Relaxed structures from a DFT study of Pt on Sc's site in Sc2O3 (Ia-3)

They can include metastable forms and reference structures, such as a clean host or a free molecule. Learned potentials proposed many of the starting structures, and made any amorphous part.

A periodic cell (O96PtSc63, charge -1), relaxed in r2SCAN:
160
Lattice="-9.8336 -9.8336 0 -9.8336 0 -9.8336 0 -9.8336 -9.8336" pbc="T T T"
O -11.245 -11.125 -18.721
O -13.813 -13.359 -18.374
O -16.051 -15.642 -18.269
Sc -12.662 -14.777 -17.216
Sc -11.953 -9.833 -17.209
Sc -14.754 -12.297 -16.857
Sc -9.856 -7.343 -16.883
O -15.778 -18.382 -16.135
O -16.044 -13.804 -16.136
O -13.47 -10.778 -16.146
O -8.628 -8.843 -16.137
O -13.841 -16.18 -16.04
O -10.799 -11.237 -16.036
O -18.273 -16.031 -15.693
O -13.363 -13.476 -15.694
O -11.244 -8.542 -15.697
Sc -12.298 -16.86 -14.753
Sc -14.757 -14.762 -14.761
Sc -9.845 -9.857 -14.761
Sc -7.378 -7.742 -14.775
Sc -19.661 -14.747 -14.749
Sc -17.205 -12.641 -14.744
Sc -12.308 -11.952 -14.748
O -13.335 -18.369 -13.792
O -16.152 -16.046 -13.825
O -11.238 -13.469 -13.815
O -8.462 -11.132 -13.821
O -13.356 -8.549 -13.833
O -10.782 -16.149 -13.459
O -15.685 -13.363 -13.459
O -13.822 -11.229 -13.466
O -8.894 -8.448 -13.481
O -10.763 -6.312 -13.468
O -13.469 -15.684 -13.362
O -18.371 -13.812 -13.352
O -11.128 -10.784 -13.364
O -6.201 -8.876 -13.379
O -8.561 -13.825 -13.345
Sc -14.75 -17.211 -12.648
Sc -9.837 -12.298 -12.647
Sc -16.848 -14.75 -12.292
Sc -11.949 -14.75 -12.292
Sc -12.635 -9.831 -12.302
Sc -7.715 -9.843 -12.323
Sc -2.801 -9.837 -12.284
Sc -11.931 -4.917 -12.292
Sc -4.906 -12.292 -11.954
Sc -9.819 -7.38 -11.954
Sc -9.836 -17.203 -11.938
Sc -14.751 -12.29 -11.937
O -11.128 -18.717 -11.221
O -8.56 -15.677 -11.239
O -13.47 -13.818 -11.223
O -16.034 -10.792 -11.206
O -6.198 -10.763 -11.24
O -11.091 -8.904 -11.241
O -13.742 -8.438 -11.154
O -8.536 -5.857 -11.232
O -10.782 -13.35 -11.125
O -18.727 -11.22 -11.104
O -8.885 -11.232 -11.133
O -3.986 -8.44 -11.12
O -5.849 -6.304 -11.125
O -10.763 -3.521 -11.116
O -11.237 -16.032 -10.771
O -16.151 -13.455 -10.759
O -6.306 -13.445 -10.76
O -13.336 -11.131 -10.793
O -3.523 -11.119 -10.753
O -8.419 -8.55 -10.792
O -11.212 -6.209 -10.781
Sc -7.366 -16.828 -9.85
Sc -9.84 -14.739 -9.838
Sc -12.299 -12.64 -9.831
Sc -17.21 -11.926 -9.809
Sc -7.369 -11.935 -9.842
Sc -14.731 -9.818 -9.817
Sc -9.815 -9.835 -9.845
Sc -4.918 -9.835 -9.835
Sc -0.011 -9.81 -9.824
Sc -12.273 -7.733 -9.84
Sc -2.474 -7.716 -9.837
Sc -7.371 -7.027 -9.841
Sc -9.828 -4.921 -9.835
Sc -4.923 -4.905 -9.823
Sc -12.294 -2.812 -9.828
O -15.856 -8.302 -9.289
O -8.447 -13.448 -8.903
O -11.21 -11.123 -8.904
O -6.312 -8.545 -8.896
O -13.356 -6.215 -8.91
O -3.529 -6.191 -8.892
O -8.441 -3.637 -8.893
O -10.737 -8.442 -8.551
O -8.894 -6.321 -8.55
O -8.916 -16.111 -8.547
O -13.842 -13.321 -8.545
O -5.852 -11.226 -8.544
O -15.777 -11.117 -8.45
O -0.965 -8.429 -8.549
O -11.133 -13.801 -8.436
O -8.533 -10.766 -8.443
O -13.41 -8.911 -8.437
O -3.637 -8.889 -8.439
O -6.209 -5.862 -8.448
O -11.135 -4.003 -8.447
O -8.627 -0.992 -8.448
Sc -14.778 -7.422 -7.794
Sc -9.826 -12.286 -7.731
Sc -4.92 -7.37 -7.727
Sc -9.856 -2.491 -7.702
Sc -7.733 -14.738 -7.38
Pt -17.106 -9.834 -7.376
Sc -11.906 -9.833 -7.375
Sc -7.016 -9.833 -7.375
Sc -7.733 -4.929 -7.372
Sc -2.828 -4.89 -7.369
Sc -9.825 -7.382 -7.019
Sc -4.945 -2.411 -6.959
O -13.41 -10.757 -6.314
O -8.533 -8.902 -6.307
O -11.133 -5.865 -6.316
O -1.3 -5.829 -6.305
O -6.218 -4.023 -6.316
O -8.894 -13.347 -6.201
O -10.737 -11.224 -6.199
O -5.851 -8.44 -6.205
O -3.978 -6.309 -6.211
O -8.916 -3.557 -6.205
O -6.312 -11.122 -5.854
O -11.209 -8.542 -5.846
O -8.446 -6.22 -5.848
O -3.521 -3.619 -5.842
O -6.023 -1.532 -5.462
Sc -12.272 -11.934 -4.912
Sc -14.731 -9.849 -4.934
Sc -9.815 -9.832 -4.906
Sc -4.918 -9.833 -4.916
Sc -7.369 -7.733 -4.908
Sc -2.459 -7.022 -4.923
Sc -9.84 -4.928 -4.913
Sc -4.917 -4.92 -4.913
Sc -7.367 -2.84 -4.902
O -8.42 -11.119 -3.959
O -6.306 -6.222 -3.991
O -1.379 -3.625 -3.97
O -8.886 -8.437 -3.618
O -5.839 -3.583 -3.588
O -3.909 -1.396 -3.598
O -11.09 -10.763 -3.51
O -6.199 -8.905 -3.511
O -3.615 -5.861 -3.522
Sc -9.819 -12.288 -2.797
Sc -4.906 -7.376 -2.797
Sc -7.016 -4.917 -2.459
Sc -7.715 -9.826 -2.429
O -3.616 -3.974 -1.396
O -5.838 -6.25 -1.329
O -8.46 -8.537 -0.931
Sc -4.918 -4.914 -0.005

A periodic cell (O96PtSc63, charge -3), relaxed in r2SCAN:
160
Lattice="-9.8336 -9.8336 0 -9.8336 0 -9.8336 0 -9.8336 -9.8336" pbc="T T T"
O -11.246 -11.127 -18.737
O -13.813 -13.354 -18.378
O -16.042 -15.654 -18.269
Sc -12.642 -14.76 -17.216
Sc -11.942 -9.836 -17.214
Sc -14.743 -12.295 -16.854
Sc -9.831 -7.371 -16.863
O -13.474 -10.768 -16.152
O -13.789 -16.107 -16.051
O -16.038 -13.798 -16.141
O -10.811 -11.25 -16.057
O -8.609 -8.733 -16.11
O -15.569 -18.135 -15.93
O -18.254 -15.975 -15.681
O -13.357 -13.453 -15.693
O -11.247 -8.563 -15.703
Sc -9.711 -9.887 -14.859
Sc -14.721 -19.59 -14.787
Sc -12.312 -16.855 -14.761
Sc -14.754 -14.759 -14.759
Sc -12.285 -11.939 -14.752
Sc -7.355 -7.737 -14.816
Sc -17.201 -12.641 -14.743
Sc -14.746 -9.835 -14.748
O -13.321 -18.36 -13.771
O -16.149 -16.017 -13.796
O -11.25 -13.48 -13.797
O -13.362 -8.548 -13.838
O -8.448 -11.17 -13.739
O -15.679 -13.341 -13.46
O -13.816 -11.226 -13.479
O -8.883 -8.478 -13.454
O -10.754 -6.313 -13.464
O -10.809 -16.172 -13.445
O -13.472 -15.678 -13.357
O -18.373 -13.803 -13.351
O -11.106 -10.782 -13.386
O -8.575 -13.848 -13.345
O -6.197 -8.881 -13.332
Sc -14.767 -17.205 -12.643
Sc -9.851 -12.294 -12.636
Sc -11.957 -14.754 -12.278
Sc -16.849 -14.737 -12.285
Sc -12.605 -9.834 -12.319
Sc -7.72 -9.845 -12.313
Sc -2.814 -9.842 -12.289
Sc -11.932 -4.921 -12.296
Sc -4.918 -12.297 -11.961
Sc -9.807 -7.393 -11.961
Sc -9.836 -17.21 -11.934
Sc -14.749 -12.269 -11.924
O -16.032 -10.758 -11.267
O -11.14 -18.714 -11.24
O -8.556 -15.685 -11.233
O -13.472 -13.821 -11.21
O -6.203 -10.781 -11.224
O -11.087 -8.899 -11.234
O -13.739 -8.417 -11.163
O -8.534 -5.863 -11.231
O -10.789 -13.361 -11.107
O -18.721 -11.223 -11.139
O -8.901 -11.242 -11.1
O -3.996 -8.447 -11.114
O -5.848 -6.31 -11.113
O -10.768 -3.522 -11.126
O -11.235 -16.037 -10.761
O -16.149 -13.46 -10.774
O -6.31 -13.46 -10.76
O -13.28 -11.125 -10.844
O -3.528 -11.127 -10.758
O -8.422 -8.554 -10.766
O -11.211 -6.206 -10.784
Sc -7.353 -16.872 -9.824
Sc -9.831 -14.754 -9.83
Sc -12.315 -12.644 -9.816
Sc -7.373 -11.944 -9.836
Sc -14.73 -9.809 -9.83
Sc -9.825 -9.837 -9.839
Sc -4.919 -9.843 -9.837
Sc -12.279 -7.721 -9.839
Sc -2.47 -7.729 -9.833
Sc -7.373 -7.025 -9.838
Sc -14.747 -4.927 -9.832
Sc -9.826 -4.907 -9.834
Sc -4.927 -4.902 -9.814
Sc -12.281 -2.816 -9.824
Sc -17.134 -11.893 -9.738
O -15.985 -8.428 -9.103
O -8.445 -13.452 -8.899
O -11.221 -11.128 -8.894
O -6.316 -8.553 -8.893
O -13.348 -6.202 -8.91
O -3.532 -6.224 -8.892
O -8.431 -3.64 -8.917
O -15.372 -11.391 -8.794
O -0.964 -8.432 -8.562
O -8.896 -16.127 -8.548
O -13.779 -13.424 -8.514
O -5.857 -11.231 -8.54
O -10.746 -8.447 -8.549
O -8.9 -6.323 -8.548
O -11.118 -3.991 -8.451
O -8.623 -0.887 -8.532
O -11.113 -13.817 -8.425
O -8.54 -10.773 -8.435
O -13.412 -8.888 -8.446
O -3.643 -8.906 -8.44
O -6.213 -5.87 -8.442
Sc -9.836 -12.293 -7.726
Sc -14.797 -7.441 -7.742
Sc -4.918 -7.376 -7.726
Sc -9.773 -2.441 -7.701
Sc -7.725 -14.745 -7.379
Sc -11.936 -9.84 -7.381
Sc -7.022 -9.84 -7.373
Sc -7.75 -4.924 -7.369
Sc -2.82 -4.917 -7.358
Sc -9.832 -7.39 -7.021
Sc -5.003 -2.416 -7.04
Pt -7.419 -1.045 -6.954
O -13.444 -10.761 -6.329
O -8.545 -8.919 -6.31
O -11.125 -5.883 -6.316
O -1.29 -5.838 -6.287
O -6.226 -4.073 -6.287
O -8.891 -13.331 -6.203
O -10.766 -11.233 -6.201
O -5.859 -8.446 -6.209
O -3.973 -6.327 -6.203
O -9.006 -3.673 -6.208
O -6.312 -11.122 -5.854
O -11.229 -8.553 -5.854
O -8.449 -6.253 -5.846
O -3.537 -3.629 -5.84
O -6.1 -1.433 -5.471
Sc -7.442 -2.858 -4.951
Sc -9.826 -14.744 -4.919
Sc -12.317 -11.942 -4.923
Sc -9.839 -9.84 -4.912
Sc -7.372 -7.742 -4.909
Sc -2.44 -7.038 -4.925
Sc -9.854 -4.964 -4.895
Sc -4.922 -4.911 -4.912
O -8.435 -11.118 -3.988
O -6.312 -6.225 -3.979
O -1.394 -3.624 -3.977
O -8.902 -8.439 -3.633
O -5.853 -3.571 -3.597
O -3.937 -1.392 -3.608
O -11.11 -10.768 -3.517
O -6.203 -8.9 -3.526
O -3.612 -5.87 -3.52
Sc -9.823 -12.284 -2.804
Sc -4.904 -7.379 -2.81
Sc -7.02 -4.923 -2.458
Sc -7.728 -9.839 -2.441
O -3.622 -3.98 -1.399
O -5.843 -6.288 -1.309
O -8.46 -8.536 -0.955
Sc -9.848 -9.833 -0.022

A periodic cell (O96PtSc63, charge -2, atomic moments summing to 0.9 μB), relaxed in r2SCAN:
160
Lattice="-9.8336 -9.8336 0 -9.8336 0 -9.8336 0 -9.8336 -9.8336" pbc="T T T"
O -11.252 -11.121 -18.733
O -13.811 -13.356 -18.381
O -16.042 -15.658 -18.275
Sc -12.64 -14.755 -17.216
Sc -11.945 -9.838 -17.213
Sc -14.744 -12.297 -16.856
Sc -9.811 -7.41 -16.866
O -13.78 -16.111 -16.052
O -16.039 -13.808 -16.143
O -13.471 -10.769 -16.143
O -8.581 -8.871 -16.104
O -10.799 -11.243 -16.041
O -15.562 -18.128 -15.927
O -18.261 -16.042 -15.692
O -13.358 -13.453 -15.689
O -11.236 -8.559 -15.695
Sc -14.696 -19.578 -14.781
Sc -12.298 -16.848 -14.761
Sc -14.75 -14.765 -14.761
Sc -9.788 -9.866 -14.783
Sc -7.336 -7.757 -14.798
Sc -9.823 -4.935 -14.759
Sc -17.202 -12.651 -14.749
Sc -12.293 -11.941 -14.745
Sc -14.746 -9.837 -14.745
O -13.309 -18.353 -13.769
O -16.146 -16.029 -13.799
O -11.241 -13.474 -13.803
O -8.452 -11.148 -13.765
O -13.353 -8.552 -13.819
O -10.791 -16.153 -13.456
O -15.682 -13.353 -13.461
O -13.819 -11.229 -13.461
O -8.886 -8.466 -13.452
O -10.76 -6.32 -13.462
O -13.464 -15.675 -13.358
O -18.374 -13.819 -13.36
O -8.555 -13.828 -13.353
O -11.125 -10.786 -13.354
O -6.189 -8.885 -13.328
Sc -14.752 -17.2 -12.64
Sc -9.842 -12.299 -12.634
Sc -16.852 -14.753 -12.294
Sc -11.947 -14.753 -12.281
Sc -12.637 -9.843 -12.284
Sc -7.716 -9.839 -12.303
Sc -2.81 -9.838 -12.288
Sc -11.936 -4.924 -12.293
Sc -4.912 -12.291 -11.963
Sc -9.833 -17.197 -11.945
Sc -14.751 -12.285 -11.928
Sc -9.815 -7.392 -11.948
O -11.144 -18.696 -11.252
O -8.55 -15.682 -11.236
O -13.467 -13.822 -11.213
O -18.738 -11.221 -11.161
O -16.04 -10.771 -11.237
O -6.199 -10.778 -11.222
O -11.104 -8.903 -11.226
O -8.54 -5.86 -11.225
O -10.781 -13.36 -11.111
O -8.892 -11.239 -11.108
O -13.782 -8.447 -11.13
O -3.995 -8.443 -11.112
O -5.846 -6.307 -11.112
O -10.763 -3.526 -11.13
O -11.233 -16.035 -10.763
O -16.149 -13.464 -10.778
O -6.305 -13.458 -10.768
O -13.338 -11.135 -10.783
O -3.525 -11.124 -10.762
O -8.426 -8.552 -10.764
O -11.215 -6.21 -10.777
Sc -9.873 -19.652 -9.881
Sc -7.351 -16.874 -9.831
Sc -9.828 -14.76 -9.832
Sc -12.298 -12.648 -9.821
Sc -17.204 -11.92 -9.827
Sc -7.368 -11.947 -9.835
Sc -14.772 -9.829 -9.784
Sc -9.822 -9.84 -9.837
Sc -4.915 -9.839 -9.835
Sc -12.292 -7.731 -9.832
Sc -2.474 -7.721 -9.836
Sc -7.371 -7.024 -9.837
Sc -14.745 -4.928 -9.834
Sc -9.834 -4.909 -9.829
Sc -4.925 -4.903 -9.815
Sc -12.283 -2.815 -9.83
O -15.997 -8.432 -9.084
O -8.439 -13.464 -8.896
O -11.213 -11.13 -8.895
O -6.315 -8.549 -8.891
O -13.351 -6.209 -8.904
O -3.531 -6.211 -8.892
O -8.435 -3.623 -8.904
O -15.604 -11.372 -8.618
O -0.963 -8.434 -8.561
O -8.635 -0.873 -8.579
O -8.897 -16.146 -8.548
O -13.786 -13.384 -8.52
O -5.853 -11.229 -8.541
O -10.748 -8.445 -8.55
O -8.894 -6.314 -8.548
O -11.111 -13.82 -8.43
O -8.537 -10.778 -8.435
O -13.426 -8.908 -8.433
O -3.64 -8.898 -8.435
O -6.21 -5.862 -8.437
O -11.113 -3.974 -8.443
Sc -9.827 -12.3 -7.726
Sc -14.794 -7.429 -7.737
Sc -4.917 -7.377 -7.726
Sc -9.788 -2.425 -7.71
Sc -7.726 -14.764 -7.379
Sc -11.917 -9.838 -7.38
Sc -7.02 -9.841 -7.373
Sc -7.743 -4.918 -7.371
Sc -2.805 -4.924 -7.365
Sc -9.829 -7.381 -7.024
Sc -4.925 -2.445 -6.993
Pt -7.388 -0.867 -7.013
O -13.422 -10.771 -6.322
O -8.54 -8.908 -6.314
O -11.112 -5.867 -6.317
O -1.279 -5.866 -6.308
O -6.216 -4.014 -6.304
O -8.891 -13.362 -6.205
O -10.75 -11.232 -6.201
O -5.852 -8.447 -6.206
O -3.973 -6.322 -6.204
O -8.967 -3.619 -6.209
O -6.308 -11.126 -5.854
O -11.22 -8.547 -5.855
O -8.438 -6.234 -5.851
O -3.519 -3.637 -5.84
O -6.092 -1.392 -5.507
Sc -12.288 -11.943 -4.912
Sc -9.83 -9.836 -4.915
Sc -7.37 -7.736 -4.915
Sc -2.445 -7.036 -4.922
Sc -9.84 -4.941 -4.904
Sc -4.922 -4.919 -4.91
Sc -7.422 -2.825 -4.947
O -8.432 -11.124 -3.993
O -6.307 -6.222 -3.983
O -1.385 -3.639 -3.984
O -8.896 -8.436 -3.638
O -5.851 -3.556 -3.613
O -3.929 -1.388 -3.614
O -11.106 -10.77 -3.52
O -6.201 -8.899 -3.522
O -3.619 -5.869 -3.524
Sc -9.826 -12.296 -2.823
Sc -4.904 -7.384 -2.8
Sc -7.726 -9.834 -2.456
Sc -7.016 -4.918 -2.461
O -3.622 -3.976 -1.401
O -5.843 -6.29 -1.309
O -8.459 -8.536 -0.966

A periodic cell (O96PtSc63, atomic moments summing to 0.9 μB), relaxed in r2SCAN:
160
Lattice="-9.8336 -9.8336 0 -9.8336 0 -9.8336 0 -9.8336 -9.8336" pbc="T T T"
O -11.207 -11.124 -18.725
O -13.806 -13.356 -18.377
O -16.041 -15.662 -18.275
Sc -12.653 -14.764 -17.213
Sc -11.932 -9.833 -17.209
Sc -14.747 -12.292 -16.859
Sc -9.838 -7.35 -16.876
O -15.722 -18.361 -16.113
O -16.039 -13.805 -16.142
O -13.456 -10.773 -16.146
O -8.548 -8.874 -16.148
O -13.84 -16.173 -16.044
O -10.773 -11.235 -16.035
O -18.268 -16.041 -15.692
O -13.358 -13.473 -15.691
O -11.206 -8.542 -15.693
Sc -12.299 -16.864 -14.755
Sc -14.754 -14.755 -14.757
Sc -19.658 -14.749 -14.75
Sc -12.297 -11.948 -14.752
Sc -14.746 -9.833 -14.751
Sc -7.37 -7.731 -14.753
Sc -9.843 -14.762 -14.746
Sc -17.203 -12.641 -14.746
Sc -9.837 -9.856 -14.746
O -13.347 -18.378 -13.802
O -16.146 -16.046 -13.821
O -11.235 -13.466 -13.812
O -8.458 -11.133 -13.813
O -13.349 -8.546 -13.822
O -10.783 -16.15 -13.463
O -15.682 -13.362 -13.458
O -13.813 -11.23 -13.464
O -8.888 -8.443 -13.484
O -10.761 -6.31 -13.466
O -13.466 -15.687 -13.363
O -18.371 -13.814 -13.354
O -11.123 -10.775 -13.363
O -6.199 -8.884 -13.377
O -8.559 -13.827 -13.345
Sc -14.746 -17.21 -12.646
Sc -9.839 -12.298 -12.642
Sc -16.85 -14.751 -12.292
Sc -11.948 -14.75 -12.292
Sc -12.636 -9.831 -12.298
Sc -7.717 -9.842 -12.308
Sc -2.802 -9.837 -12.287
Sc -11.929 -4.917 -12.292
Sc -9.838 -17.203 -11.943
Sc -14.746 -12.292 -11.939
Sc -4.908 -12.296 -11.943
Sc -9.82 -7.376 -11.95
O -11.123 -18.725 -11.221
O -8.558 -15.676 -11.238
O -13.466 -13.816 -11.222
O -16.032 -10.784 -11.209
O -6.197 -10.768 -11.235
O -11.106 -8.896 -11.237
O -8.536 -5.856 -11.228
O -10.783 -13.35 -11.121
O -18.721 -11.226 -11.1
O -8.888 -11.23 -11.128
O -13.782 -8.435 -11.134
O -3.978 -8.439 -11.122
O -5.847 -6.305 -11.125
O -10.761 -3.522 -11.117
O -11.234 -16.034 -10.773
O -16.146 -13.455 -10.762
O -6.307 -13.454 -10.768
O -13.347 -11.123 -10.783
O -3.515 -11.121 -10.762
O -8.426 -8.548 -10.787
O -11.212 -6.207 -10.775
Sc -9.837 -19.645 -9.838
Sc -7.382 -16.824 -9.848
Sc -9.843 -14.739 -9.838
Sc -12.3 -12.636 -9.829
Sc -17.203 -11.936 -9.831
Sc -7.37 -11.936 -9.836
Sc -14.731 -9.812 -9.837
Sc -9.822 -9.834 -9.841
Sc -4.913 -9.834 -9.833
Sc -12.273 -7.727 -9.838
Sc -2.464 -7.719 -9.834
Sc -7.368 -7.027 -9.839
Sc -9.824 -4.918 -9.834
Sc -4.92 -4.912 -9.827
Sc -12.283 -2.809 -9.83
O -16.044 -8.436 -9.094
O -8.445 -13.454 -8.9
O -11.219 -11.12 -8.899
O -6.306 -8.546 -8.896
O -13.358 -6.21 -8.906
O -3.524 -6.195 -8.894
O -8.435 -3.627 -8.892
O -8.908 -16.122 -8.547
O -13.841 -13.328 -8.541
O -5.85 -11.226 -8.545
O -15.721 -11.138 -8.472
O -10.755 -8.442 -8.548
O -0.94 -8.431 -8.548
O -8.891 -6.317 -8.548
O -11.133 -13.802 -8.438
O -8.538 -10.768 -8.443
O -13.438 -8.897 -8.445
O -3.623 -8.894 -8.438
O -6.205 -5.861 -8.442
O -11.123 -3.989 -8.437
O -8.547 -0.96 -8.437
Sc -14.759 -7.392 -7.773
Sc -9.829 -12.287 -7.729
Sc -4.913 -7.375 -7.725
Sc -9.838 -2.483 -7.708
Sc -7.726 -14.74 -7.379
Pt -16.961 -9.833 -7.376
Sc -11.928 -9.833 -7.375
Sc -7.018 -9.833 -7.375
Sc -7.726 -4.928 -7.373
Sc -2.819 -4.903 -7.372
Sc -9.828 -7.381 -7.021
Sc -4.926 -2.442 -6.978
O -13.437 -10.771 -6.305
O -8.538 -8.9 -6.308
O -11.132 -5.863 -6.314
O -1.288 -5.843 -6.314
O -6.208 -4.004 -6.309
O -8.892 -13.352 -6.204
O -10.755 -11.224 -6.202
O -5.849 -8.44 -6.204
O -3.971 -6.312 -6.207
O -8.908 -3.547 -6.205
O -6.306 -11.121 -5.854
O -11.218 -8.546 -5.851
O -8.444 -6.214 -5.85
O -3.524 -3.623 -5.845
O -6.212 -1.397 -5.659
Sc -12.272 -11.94 -4.913
Sc -9.822 -9.833 -4.91
Sc -7.369 -7.731 -4.913
Sc -2.449 -7.024 -4.92
Sc -4.914 -4.926 -4.912
Sc -7.384 -2.843 -4.903
Sc -4.898 -0.023 -4.915
O -8.427 -11.121 -3.963
O -6.307 -6.213 -3.981
O -1.379 -3.627 -3.975
O -8.888 -8.439 -3.623
O -5.848 -3.549 -3.612
O -3.949 -1.4 -3.617
O -11.106 -10.771 -3.514
O -6.197 -8.899 -3.515
O -3.615 -5.858 -3.523
Sc -9.82 -12.292 -2.801
Sc -4.907 -7.372 -2.807
Sc -7.02 -4.917 -2.458
Sc -7.717 -9.827 -2.442
O -3.615 -3.977 -1.394
O -5.847 -6.284 -1.305
O -8.456 -8.536 -0.938
Sc -4.914 -4.908 -0.005

A periodic cell (O96PtSc63, charge +2, atomic moments summing to 0.9 μB), relaxed in r2SCAN:
160
Lattice="-9.8336 -9.8336 0 -9.8336 0 -9.8336 0 -9.8336 -9.8336" pbc="T T T"
O -11.162 -11.121 -18.725
O -13.808 -13.356 -18.382
O -16.047 -15.714 -18.284
Sc -12.646 -14.747 -17.211
Sc -11.923 -9.833 -17.209
Sc -14.752 -12.288 -16.863
Sc -9.842 -7.336 -16.878
O -8.434 -8.908 -16.191
O -15.673 -18.372 -16.104
O -16.04 -13.814 -16.149
O -13.448 -10.775 -16.15
O -13.848 -16.174 -16.041
O -10.757 -11.232 -16.037
O -18.273 -16.058 -15.697
O -13.357 -13.473 -15.691
O -11.16 -8.545 -15.692
Sc -12.296 -16.866 -14.754
Sc -17.211 -12.639 -14.753
Sc -12.296 -11.951 -14.757
Sc -19.662 -14.746 -14.746
Sc -14.755 -14.741 -14.749
Sc -9.839 -9.868 -14.732
Sc -7.368 -7.71 -14.716
O -13.364 -18.393 -13.815
O -16.142 -16.044 -13.814
O -11.232 -13.465 -13.808
O -8.432 -11.136 -13.812
O -13.346 -8.545 -13.822
O -10.786 -16.155 -13.465
O -15.691 -13.359 -13.463
O -13.801 -11.229 -13.465
O -8.883 -8.44 -13.495
O -10.768 -6.311 -13.467
O -13.467 -15.697 -13.361
O -18.378 -13.814 -13.356
O -8.556 -13.827 -13.354
O -11.109 -10.769 -13.366
O -6.197 -8.892 -13.374
Sc -14.742 -17.203 -12.628
Sc -9.843 -12.301 -12.631
Sc -16.861 -14.751 -12.292
Sc -11.953 -14.75 -12.293
Sc -12.635 -9.824 -12.311
Sc -7.718 -9.84 -12.282
Sc -2.801 -9.844 -12.273
Sc -11.938 -4.917 -12.292
Sc -9.842 -17.2 -11.954
Sc -14.743 -12.298 -11.957
Sc -4.919 -12.297 -11.928
Sc -9.83 -7.373 -11.949
O -11.109 -18.732 -11.218
O -8.555 -15.676 -11.23
O -13.468 -13.806 -11.224
O -16.03 -10.775 -11.211
O -6.199 -10.768 -11.228
O -11.124 -8.89 -11.237
O -8.543 -5.855 -11.227
O -10.786 -13.346 -11.12
O -18.716 -11.227 -11.089
O -8.896 -11.225 -11.127
O -13.818 -8.434 -11.127
O -3.965 -8.439 -11.12
O -5.855 -6.308 -11.121
O -10.768 -3.522 -11.116
O -11.231 -16.035 -10.777
O -16.142 -13.457 -10.77
O -6.31 -13.465 -10.771
O -13.363 -11.109 -10.77
O -3.512 -11.122 -10.762
O -8.44 -8.546 -10.786
O -11.22 -6.205 -10.774
Sc -9.838 -19.633 -9.851
Sc -7.428 -16.808 -9.86
Sc -17.202 -11.957 -9.868
Sc -14.71 -9.829 -9.881
Sc -9.857 -14.728 -9.834
Sc -12.296 -12.635 -9.831
Sc -7.379 -11.937 -9.829
Sc -9.837 -9.833 -9.835
Sc -4.914 -9.832 -9.823
Sc -12.28 -7.718 -9.842
Sc -2.462 -7.716 -9.828
Sc -7.377 -7.029 -9.832
Sc -9.829 -4.921 -9.838
Sc -4.921 -4.926 -9.836
Sc -12.282 -2.806 -9.832
O -8.449 -13.456 -8.897
O -11.241 -11.114 -8.894
O -6.307 -8.544 -8.896
O -13.358 -6.204 -8.897
O -3.523 -6.194 -8.894
O -8.44 -3.611 -8.888
O -16.296 -8.601 -8.842
O -8.912 -16.119 -8.554
O -13.85 -13.327 -8.545
O -5.857 -11.226 -8.546
O -15.674 -11.128 -8.48
O -13.5 -8.884 -8.454
O -10.793 -8.443 -8.545
O -0.923 -8.434 -8.547
O -8.898 -6.31 -8.544
O -11.142 -13.8 -8.442
O -8.552 -10.768 -8.443
O -3.615 -8.892 -8.434
O -6.206 -5.851 -8.435
O -11.12 -3.978 -8.428
O -8.435 -0.927 -8.393
Sc -9.84 -12.282 -7.725
Sc -4.918 -7.378 -7.722
Sc -14.729 -7.34 -7.74
Sc -9.842 -2.497 -7.705
Sc -7.727 -14.735 -7.378
Pt -16.836 -9.834 -7.375
Sc -11.964 -9.833 -7.376
Sc -7.027 -9.833 -7.375
Sc -7.727 -4.932 -7.373
Sc -2.813 -4.92 -7.374
Sc -9.84 -7.385 -7.027
Sc -4.896 -2.494 -7.012
O -13.5 -10.783 -6.296
O -8.552 -8.9 -6.308
O -11.142 -5.866 -6.31
O -1.285 -5.853 -6.324
O -6.214 -3.953 -6.3
O -8.898 -13.358 -6.207
O -10.792 -11.224 -6.205
O -5.856 -8.44 -6.205
O -3.973 -6.31 -6.203
O -8.912 -3.549 -6.197
O -6.307 -11.122 -5.854
O -11.24 -8.553 -5.857
O -8.448 -6.212 -5.854
O -3.525 -3.63 -5.856
O -6.462 -1.234 -5.91
Sc -12.28 -11.949 -4.909
Sc -9.837 -9.835 -4.916
Sc -4.914 -9.835 -4.927
Sc -7.379 -7.73 -4.921
Sc -2.448 -7.027 -4.918
Sc -9.857 -4.94 -4.918
Sc -4.915 -4.925 -4.912
Sc -7.428 -2.86 -4.891
Sc -4.876 -0.005 -4.869
O -8.44 -11.122 -3.965
O -6.311 -6.202 -3.979
O -1.387 -3.628 -3.977
O -8.896 -8.443 -3.625
O -5.868 -3.51 -3.633
O -3.985 -1.401 -3.623
O -11.123 -10.776 -3.514
O -6.2 -8.899 -3.523
O -3.624 -5.855 -3.528
Sc -9.831 -12.295 -2.802
Sc -4.919 -7.371 -2.823
Sc -7.718 -9.828 -2.469
Sc -7.017 -4.917 -2.458
O -3.625 -3.98 -1.39
O -5.866 -6.323 -1.284
O -8.431 -8.532 -0.94
Sc -4.915 -4.909 -0.005
